{"formula": "Cu₂Ru₂O₅", "sg": "P1, #1", "xc": "DFT (r2SCAN)", "maximum local moment m_max [μB]": 0.99, "magnetisation μ_0M [T]": 0.02, "absolute spin polarisation at the Fermi level [%]": 1}
{"formula": "BaIn₂O₄", "sg": "P2₁/c, #14", "xc": "r2SCANh", "mean atomic volume [Å³/atom]": 14.7, "expt.": "volume = 14.68 Å³/atom (diffraction)"}
{"formula": "YTiRh₂H₁₂", "sg": "R3̄m, #166", "xc": "DFT (r2SCAN)", "computed bandgap energy [eV]": 0.00}
{"formula": "MgAuInS2", "sg": "P21/m", "xc": "r2SCAN+rVV10", "enthalpy of formation [eV atom⁻¹]": -0.94}
{"formula": "ZnGaAlO4", "sg": "P4122", "xc": "DFT (r2SCAN)", "enthalpy of formation [eV atom⁻¹]": -2.45}
{"formula": "Bi₃SbTe₆", "sg": "R3m, #160", "xc": "r2SCAN+rVV10", "magnetic moment [μB per atom]": 0.00}
{"formula": "Fe₇O₈(OH)₄", "sg": "Cm, #8", "xc": "r2SCAN+U+rVV10", "maximum local moment m_max [μB]": 3.97, "magnetisation μ_0M [T]": 0.19, "energy gain of the FM state over the most stable alternative spin configuration [meV per magnetic atom]": -135.5}
{"formula": "HfMn₂C₂", "sg": "P3̄m1, #164", "xc": "DFT (r2SCAN)", "magnetic moment [μB per atom]": 0.00}
{"formula": "Cu₂Mg₂O₃", "sg": "P222, #16", "xc": "DFT (r2SCAN)", "magnetic moment [μB per atom]": 0.00}
{"formula": "vanadium dioxide", "sg": "P2₁/c, #14", "xc": "r2SCAN+U", "compression modulus [GPa]": 161, "expt.": "bulk modulus = 194 GPa (monoclinic M1, single crystal, 300 K, single-crystal XRD equation of state)"}
{"formula": "BaCr2ReO6", "sg": "P6322", "xc": "r2SCAN+U", "remark": "the magnetic order is undecided", "magnetic moment [μB per atom]": 0.00}
{"formula": "ScRuSn₂", "sg": "P4/nmm, #129", "xc": "DFT (r2SCAN)", "enthalpy of formation [eV atom⁻¹]": -0.42}